[PBEsol] KLiTe in P4/nmm: heat of formation = -1.07 eV per atom
[PET-OMat-S (machine-learned potential)] NbV in Pm3̄m, #221: heat of formation = 0.06 eV per atom
[PBEsol] L12 LuPt₃ in Pm3̄m, #221: heat of formation = -1.03 eV per atom
[PBEsol] ZrRuCoSi₂ in I4̄m2, #119: heat of formation = -0.83 eV per atom
[PBEsol] ordered Ta₀.₅Nb₀.₅C in P3̄m1, #164: heat of formation = -0.28 eV per atom
[r²SCAN+rVV10] TaVN₂ in P6̄m2, #187 (remark: doubtful: it includes the strain energy of another functional's geometry): heat of formation = -1.38 eV per atom
[PBE+D3] BaCd3O4 in Pm-3m: heat of formation = -1.27 eV per atom
[PBEsol] HfNbC2 in P-3m1: heat of formation = -0.34 eV per atom
[PBE] TiCuAl₂ in P4/mmm, #123: heat of formation = -0.33 eV per atom
[SevenNet-l3i5 (machine-learned potential)] ZrVC2 in P4/mmm: heat of formation = -0.38 eV per atom
[PBEsol] RuPtAgTi in F4̄3m, #216: heat of formation = -0.20 eV per atom
[r2SCAN] L10 TiGa in P4/mmm, #123 (remark: doubtful: it includes the strain energy of another functional's geometry): heat of formation = -0.52 eV per atom
[PBEsol] Pt3Ni2 in P-3m1: heat of formation = 0.18 eV per atom
[r2SCAN] CaSiF₆ in Fm3̄m, #225: heat of formation = -3.77 eV per atom; vs observed: CaSiF6 (tetragonal): formation enthalpy -2824 kJ/mol (298.15 K)
[PBE] Cr3Si-type Nb₃Os: heat of formation = -0.27 eV per atom
[optB88-vdW] TaSiC2 in R3m (remark: doubtful: it includes the strain energy of another functional's geometry): heat of formation = 0.01 eV per atom
[rev-vdW-DF2] ZrTiC in R3m, #160: heat of formation = -0.67 eV per atom
[PBEsol] NaHgF₂ in R3̄m, #166: heat of formation = -1.74 eV per atom
[PBEsol] ordered Ta₀.₅Nb₀.₅Mo in P4/mmm, #123: heat of formation = -0.16 eV per atom
[r²SCAN+SOC] TiMoC in P3m1: heat of formation = -0.56 eV per atom
[LDA] MgPb3Se4 in Pm-3m: heat of formation = -0.64 eV per atom
[PET-OMAD-S (machine-learned potential)] tetragonal SrSi₂: heat of formation = -0.43 eV per atom; vs observed: formation enthalpy -120.9 kJ/mol (298 K, Knudsen effusion mass spectrometry and weight loss)
[r2SCAN] Mo₂ZrTiN₄ in P4mm, #99: heat of formation = -1.04 eV per atom
[PET-OMAD-S (machine-learned potential)] rock salt SiC: heat of formation = 0.39 eV per atom; vs observed: SiC (phase not stated): formation enthalpy -67 kJ/mol, or -0.347 eV/atom (298 K)
[PET-OMat-S (machine-learned potential)] Mo₃Ag in Pm3̄m, #221: heat of formation = 0.41 eV per atom
[PBEsol] MgSc3B8 in P6/mmm: heat of formation = -0.69 eV per atom
[LDA] ordered Hf₀.₇₅Ti₀.₂₅N in Pm3̄m, #221 (remark: doubtful: it includes the strain energy of another functional's geometry): heat of formation = -2.12 eV per atom
[PET-OMAD-S (machine-learned potential)] LaAlSi in P-6m2: heat of formation = -0.58 eV per atom
[PBE] Ti₂CGe MAX phase in P6₃/mmc, #194: heat of formation = -0.85 eV per atom
[PBE] TiMoZrC in P6₃mc, #186 (remark: doubtful: it includes the strain energy of another functional's geometry): heat of formation = -0.27 eV per atom
[PET-OMAD-S (machine-learned potential)] half-Heusler LiInGe in F-43m: heat of formation = -0.26 eV per atom
[PBE] AuCu3-type LaSn₃: heat of formation = -0.57 eV per atom; vs observed: formation enthalpy -242.8 kJ/mol (powder, direct calorimetry)